Computed values

Al1 B8 Ga1 Lu2 (Amm2, orthorhombic) by r²SCAN -> lattice parameter along the a axis 3.557 Å, b-axis lattice constant 9.244 Å, c-axis lattice parameter 7.257 Å, crystal density 7.420 g cm⁻³, mean nearest-neighbor separation 1.961 Å, shortest interatomic distance 1.706 Å
Bi2 O6 Ru1 Sc1 (R3, rhombohedral) by PBEsol -> lattice parameter along the a axis 5.686 Å, c-axis lattice parameter 13.65 Å
zinc-blende ZnS, sulfur-site phosphorus, 12.5% P by r²SCAN -> lattice parameter along the a axis 5.390 Å, avg. dopant–NN distance (4 neighbors) 2.305 Å, relative change in volume per atom 0.184 %
Bi1 Sb1 Sn1 Te4 (R3m, rhombohedral), tellurium-site phosphorus (next to 3 Bi and 3 Sn), 1 in 16 by rev-vdW-DF2 -> lattice parameter along the a axis 4.358 Å, c-axis lattice parameter 41.32 Å, avg. dopant–NN distance (6 neighbors) 2.976 Å, relative change in volume per atom -2.946 %
As4 In7 Sb3 (P1, triclinic), indium-site tin (site 2 of 4), 1 in 14 by r²SCAN -> lattice parameter along the a axis 6.326 Å, b-axis lattice constant 7.758 Å, c-axis lattice parameter 10.01 Å, avg. dopant–NN distance (4 neighbors) 2.736 Å, relative change in volume per atom 0.970 %
B2 FeCo by PBEsol -> lattice parameter along the a axis 2.799 Å; vs experiment: a = 2.85 Å (B2, 298 K)
WMoO6 (P4mm), Nb substituting for W, 1 in 4 by PBE -> lattice parameter along the a axis 5.346 Å, c-axis lattice parameter 4.093 Å, avg. dopant–NN distance (5 neighbors) 1.943 Å, relative change in volume per atom 1.199 %
M'-yttrium tantalate, oxygen-site arsenic (3-fold site), 1 in 16 by PBEsol -> lattice parameter along the a axis 5.236 Å, b-axis lattice constant 5.569 Å, c-axis lattice parameter 5.320 Å, mean separation between the doped site and its nearest neighbour (NN) 2.416 Å, relative change in volume per atom 5.633 %
Ga3 In1 S1 Se3 (P3m1, trigonal) by PBE+D3(BJ) -> lattice parameter along the a axis 3.790 Å, c-axis lattice parameter 15.99 Å
Cd2 Mg1 Te4 Zn1 (I-4, tetragonal), cadmium-site copper (site 2 of 2), 1 in 8 by PBE -> lattice parameter along the a axis 6.450 Å, c-axis lattice parameter 12.84 Å, avg. dopant–NN distance (4 neighbors) 2.653 Å, relative change in volume per atom -2.127 %
C1 N2 Nb1 Ti2 (Amm2, orthorhombic) by r²SCAN -> lattice parameter along the a axis 4.333 Å, b-axis lattice constant 4.330 Å, c-axis lattice parameter 12.98 Å
K2PtCl6-type Rb₂WCl₆ by PBEsol -> lattice parameter along the a axis 9.843 Å, crystal density 3.952 g cm⁻³, mean nearest-neighbor separation 2.610 Å, shortest interatomic distance 2.361 Å; vs experiment: a = 9.957 Å (293 K, diffraction)
Mn1 S2 Zn1 (P3m1, trigonal) by PBEsol (remark: not the ground state) -> lattice parameter along the a axis 3.848 Å, c-axis lattice parameter 6.321 Å
ordered W₀.₅Mo₀.₅Se₂ (Pmma, orthorhombic) by r2SCAN+D3(BJ) -> lattice parameter along the a axis 13.04 Å, b-axis lattice constant 3.302 Å, c-axis lattice parameter 5.719 Å, crystal density 8.036 g cm⁻³, mean nearest-neighbor separation 2.526 Å, mean Mo–neighbor distance (6 nearest neighbors) 2.529 Å
C1 Ge6 Si1 (P3m1, trigonal), germanium-site bismuth (site 5 of 6), 1 in 24 by PBE -> lattice parameter along the a axis 3.906 Å, c-axis lattice parameter 12.76 Å, avg. dopant–NN distance (4 neighbors) 2.661 Å, relative change in volume per atom 3.032 %
Cs2HfI6 (Fm-3m) by PBE -> lattice parameter along the a axis 12.00 Å; vs experiment: a = 11.609 Å (crystal structure determination)
C2 Mo1 S2 W1 (Cm, monoclinic) by LDA -> lattice parameter along the a axis 7.249 Å, b-axis lattice constant 3.708 Å, c-axis lattice parameter 5.798 Å, crystal density 8.554 g cm⁻³, mean nearest-neighbor separation 1.884 Å, angle β between the conventional lattice vectors a and c 113.6 °
Fe3 Mn2 (Fmmm, orthorhombic) by PBEsol -> lattice parameter along the a axis 2.759 Å, b-axis lattice constant 3.908 Å, c-axis lattice parameter 19.87 Å, crystal density 8.603 g cm⁻³, mean nearest-neighbor separation 2.392 Å, shortest interatomic distance 2.392 Å
O6 Si2 Sn1 (C2, monoclinic) by PBEsol -> lattice parameter along the a axis 9.201 Å, b-axis lattice constant 4.869 Å, c-axis lattice parameter 5.686 Å
CdZnTe2 (P3m1), In substituting for Cd (site 2 of 3), 8.33% In by PBEsol -> lattice parameter along the a axis 4.434 Å, c-axis lattice parameter 22.01 Å, avg. dopant–NN distance (4 neighbors) 2.855 Å, relative change in volume per atom 0.791 %
In2GaAlO6 (R3), Zn substituting for Al, 1 in 4 by PBE -> lattice parameter along the a axis 5.292 Å, c-axis lattice parameter 13.95 Å, avg. dopant–NN distance (6 neighbors) 2.123 Å, relative change in volume per atom 2.145 %
Ga1 In2 P3 (P3m1, trigonal) by r²SCAN -> lattice parameter along the a axis 4.068 Å, c-axis lattice parameter 9.999 Å
ordered Ta₀.₅Nb₀.₅Co₂ (F-43m, cubic), cobalt-site manganese, 1 in 16 by PBEsol -> lattice parameter along the a axis 6.648 Å, avg. dopant–NN distance (6 neighbors) 2.333 Å, relative change in volume per atom 0.491 %
Al1 In2 O6 Sc1 (P-6m2, hexagonal), oxygen-site nitrogen (next to 3 Al), 1 in 18 by r²SCAN -> lattice parameter along the a axis 3.367 Å, c-axis lattice parameter 12.15 Å, avg. dopant–NN distance (3 neighbors) 1.976 Å, relative change in volume per atom 0.573 %
ordered GaAs₀.₅Sb₀.₅ (P3m1, trigonal), arsenic-site sulfur, 11.1% S by r²SCAN -> lattice parameter along the a axis 4.184 Å, c-axis lattice parameter 6.835 Å, avg. dopant–NN distance (4 neighbors) 2.532 Å, relative change in volume per atom 0.391 %
cotunnite-type calcium fluoride by PBE -> lattice parameter along the a axis 6.012 Å, b-axis lattice constant 3.645 Å, c-axis lattice parameter 7.081 Å, crystal density 3.342 g cm⁻³, mean nearest-neighbor separation 2.337 Å, shortest interatomic distance 2.333 Å; vs experiment: a = 6.018, b = 3.614, c = 7.023 Å (single crystal, single-crystal X-ray diffraction, on the paper's own axes); CaF2 (cubic, Fm-3m): density = 3.18 g/cm³ (293 K)
silver tetrachloroaluminate (AgAlCl₄) (P-1, triclinic) by PBE+D3(BJ) -> lattice parameter along the a axis 3.501 Å, b-axis lattice constant 6.087 Å, c-axis lattice parameter 6.799 Å, crystal density 3.410 g cm⁻³, mean nearest-neighbor separation 2.390 Å, mean Al–neighbor distance (6 nearest neighbors) 2.355 Å
As2 B3 Sb1 (Cm, monoclinic), arsenic-site sulfur (site 1 of 3), 1 in 12 by PBE -> lattice parameter along the a axis 6.159 Å, b-axis lattice constant 10.50 Å, c-axis lattice parameter 6.060 Å, avg. dopant–NN distance (4 neighbors) 2.204 Å, relative change in volume per atom 0.199 %
Bi2 Ge1 Te4 (R3m, rhombohedral), tellurium-site arsenic (next to 6 Bi), 6.25% As by r2SCAN+rVV10 -> lattice parameter along the a axis 4.286 Å, c-axis lattice parameter 41.93 Å, avg. dopant–NN distance (6 neighbors) 3.070 Å, relative change in volume per atom -2.644 %
Cu1 P1 Sr1 (P6₃/mmc, hexagonal) by r²SCAN -> lattice parameter along the a axis 4.104 Å, c-axis lattice parameter 8.525 Å; vs experiment: a = 4.146, c = 8.376 Å (X-ray diffraction)
rock-salt strontium selenide (Fm-3m, cubic) by r²SCAN -> lattice parameter along the a axis 6.274 Å; vs experiment: a = 6.23 Å (cF8)
CsCl-type RbI (Pm-3m), S substituting for I, 1 in 16 by PBE -> lattice parameter along the a axis 4.463 Å, avg. dopant–NN distance (8 neighbors) 3.763 Å, relative change in volume per atom -1.468 %